Compound  Symmetry  Case  Functional  Remark  Result  measured
HfTiVN3 (hafnium titanium vanadium nitride)  #156  -1.6% (0001) biaxial strain  r2SCAN meta-GGA  -  strain normal to the (0001) plane 1.318 %  -
FeNiP (iron nickel phosphide)  #189  [11-20]–[0001] shear strain: +1.8%  r2SCAN meta-GGA  -  lowest optical phonon at the zone centre (negative if imaginary) 120.8 cm⁻¹  -
1T-NbSe2  -  [11-20]–[0001] shear strain: +5.4%  r2SCAN+D3(BJ)  without LO-TO splitting  highest zone-center phonon 311 cm⁻¹  -
ordered Cs0.8K0.2H  #166  -  PET-OMAD-S (machine-learned potential)  -  shear modulus (Hill average) 7.20 GPa; Young's modulus (Hill average) 17.28 GPa; elastic constant C11 18.83 GPa; elastic constant C12 4.40 GPa; elastic constant C13 5.93 GPa; elastic constant C33 16.31 GPa  -
Co2PtNi intermetallic  #139  -  AM05+SOC  -  density of states within about 0.2 eV of the Fermi level 1.185 states/eV per atom; largest spin moment on one atom 1.755 μB; largest orbital moment on one atom, in size 0.097 μB  -
CaRu2Sb2 (calcium ruthenium antimonide)  #139  -  PET-OMat-S (machine-learned potential)  -  bulk modulus 83 GPa  -
LaV2Si2C  #123  -  r2SCAN meta-GGA  without LO-TO splitting  highest zone-center phonon 592 cm⁻¹  -
VSbO5  #129  -  BEEF-vdW  -  lowest optical phonon at the zone centre (negative if imaginary) -71.69 cm⁻¹  -
Rb2CdZrO4  I-4  -  DD-r2SCANH  -  calculated smallest direct gap 6.187 eV  -
Zr2Sn2PtS10 (zirconium tin platinum sulfide)  #164  at a pressure of 1 GPa  HSE06+D3(BJ)  -  volume 20.2 Å³ per atom  -
AlNiP (aluminum nickel phosphide)  #187  at the lattice parameters of MgNiP  WC  -  magnetic moment 0.00 μB per atom  -
InGaO3 II  -  -  DFT (PBEsol)  without LO-TO splitting  highest zone-center phonon 650 cm⁻¹  -
Y4MoAl3 intermetallic  #139  at the lattice parameters of Sc4MoAl3  r2SCAN meta-GGA  -  density of states within about 0.2 eV of the Fermi level 0.573 states/eV per atom  -
rock-salt MgSe  -  under uniaxial strain of -3% in the [111] direction  DFT (PBEsol)  -  energy relative to the unstrained cell 6.150 meV/atom; uniaxial stress, positive in tension -3.182 GPa  -
Cu2ZnHfSe4  I-4  -  DFT-LDA  -  formation energy -0.57 eV per atom  -
In3Al3P2Sb4  #156  -  r2SCAN meta-GGA  without LO-TO splitting  highest zone-center phonon 416 cm⁻¹  -
Sn2Cd3SSe4  #160  -  vdW-DF2  -  density of states within about 0.2 eV of the Fermi level 0.082 states/eV per atom  -
Sc6Ag4AlIn intermetallic  #139  -  r2SCAN meta-GGA  -  density 5.751 g/cm³; mean distance to the nearest neighbour 2.948 Å; lattice constant a 4.844 Å; lattice constant c 20.75 Å; mean distance from the Ag site to its 8 nearest neighbours 2.956 Å  -
Rb3CuI2 (rubidium copper iodide)  #71  at the lattice parameters of Rb3AuI2  HSE06 hybrid DFT  -  calculated band gap 2.69 eV  -
BiSbGeO5  #8  -  r2SCAN0  -  calculated smallest direct gap 4.872 eV  -
blue gold (AuIn2)  -  under uniaxial strain of -0.75% in the [110] direction  DFT (PBEsol)  -  volume 23.3 Å³ per atom  unstrained AuIn2 (Fm-3m): volume = 22.91 Å³/atom (diffraction)
Sc3Ag2Zn intermetallic  #123  -  r2SCAN meta-GGA  without LO-TO splitting  highest zone-center phonon 209 cm⁻¹  -
ScPtPd2 intermetallic  #123  at a pressure of 5 GPa  WC+SOC  -  density of states within about 0.2 eV of the Fermi level 0.734 states/eV per atom; mean Fermi velocity 3.555 10⁵ m/s  -
LuIr2  Fd-3m  -  MS2  -  density of states within about 0.2 eV of the Fermi level 0.674 states/eV per atom  -
Zr2PbGeS6Se2  #8  -0.5% (100) biaxial strain  rVV10  -  energy relative to the unstrained cell 0.285 meV/atom; mean in-plane stress, positive in tension -0.370 GPa  -
LaPtAuIn intermetallic  #160  -  HSE06 hybrid DFT  -  calculated band gap 0.00 eV  -
RhSn2 intermetallic  #140  +2% (001) biaxial strain  HSE06 hybrid DFT  -  lowest optical phonon at the zone centre (negative if imaginary) 74.31 cm⁻¹  -
CeFeCoP2 (cerium iron cobalt phosphide)  #119  -  DFT (PBEsol)  doubtful  density 7.396 g/cm³; mean distance from Fe to its 4 nearest neighbours 2.188 Å; mean distance from Co to its 4 nearest neighbours 2.188 Å  -
Lu2N  P-3m1  -  r2SCAN meta-GGA  -  formation energy -1.25 eV per atom  -
rock-salt PbSe  -  at a pressure of 4 GPa  HSE06 hybrid DFT  -  lattice constant a 6.033 Å; density 8.655 g/cm³; mean distance to the nearest neighbour 3.017 Å; shortest distance from Pb to its first shell of neighbours 3.017 Å; longest distance from Pb to its first shell of neighbours 3.017 Å; change in volume -6.558 %  PbSe (Fm-3m) at ambient pressure: a = 6.147 Å (300 K); PbSe (clausthalite, Fm-3m) at ambient pressure: density = 8.269 g/cm³ (X-ray)
InAl2GaBAs5  Cm  -  HSE06 hybrid DFT  -  lowest optical phonon at the zone centre (negative if imaginary) 56.22 cm⁻¹  -
Co3RuGeSi3  #146  -  DFT (PBEsol)  -  bulk modulus 222 GPa  -